Calculated properties

r²SCAN+rVV10 gives C$_8$H$_{20}$AuF$_6$N$_4$P (C2/m) a mean electron effective mass of 2.40 electron masses.
DFT-r2SCAN predicts that Y$_2$Ni$_2$Zn (C2/c) has a volume of 18.4 Å³ per atom.
r²SCAN+U gives Ba$_3$CaMo$_2$O$_9$ (C2) a bulk over shear modulus of 1.64, a longitudinal sound speed of 5.96 km/s, a transverse sound speed of 3.46 km/s, a mean sound speed of 3.84 km/s, a Debye temperature of 468 K and a minimum lattice thermal conductivity of 1.2 W/(m K).
DFT-r2SCAN predicts that Ti$_4$Pd$_5$Cu (P4/mmm) has a plasma frequency of 3.45 eV, a rms Fermi velocity of 3.52 ×10⁵ m/s, a resistivity times mean free path of 15.2 ×10⁻¹⁶ Ω m², a lowest plasma frequency of 2.21 eV, a highest plasma frequency of 3.92 eV and a resistivity times mean free path along best axis of 11.7 ×10⁻¹⁶ Ω m².
r²SCAN+rVV10 predicts that K$_2$SnI$_2$Cl$_2$ (C2/m) has a distance to the next valence band of 1.30 eV.
DFT-r2SCAN gives Ag$_2$InF$_5$ (Pnma) a volume of 13.3 Å³ per atom.
DFT-r2SCAN predicts that Ba$_3$Pd$_2$Ag$_4$ (C2/m) has an absorption of a small sphere in water (400 to 700 nm) of 25 μm²/μm³ and an absorption of a small sphere in water (700 to 1350 nm) of 7.3 μm²/μm³.
r²SCAN+rVV10 predicts that CuInGeSe$_4$ (I$\bar{4}$) has a bulk modulus of 40 GPa.
DFT-r2SCAN predicts that RbNdTa2O7 (P4/mmm) has a nearest neighbours (Ta–O) of 1.79 Å, a nearest neighbours (Nd–O) of 2.65 Å and a nearest neighbours (Rb–O) of 3.14 Å.
DFT-r2SCAN gives Ta$_5$Nb$_6$Rh (Cmmm) a plasma frequency of 5.51 eV, a rms Fermi velocity of 4.52 ×10⁵ m/s, a resistivity times mean free path of 8.10 ×10⁻¹⁶ Ω m², a lowest plasma frequency of 4.59 eV, a highest plasma frequency of 6.82 eV and a resistivity times mean free path along best axis of 5.53 ×10⁻¹⁶ Ω m².
DFT-HSE06 predicts that CeCd$_3$P$_3$ (P6$_3$/mmc) has a calculated band gap of 1.15 eV. Experimentally, CeCd3P3 (P63/mmc) has a band gap of 0.75 eV (hexagonal ScAl3C3-type, powder, diffuse reflectance).
r²SCAN+rVV10 predicts that BiSe$_2$ (C2/m) has a calculated band gap of 0.78 eV.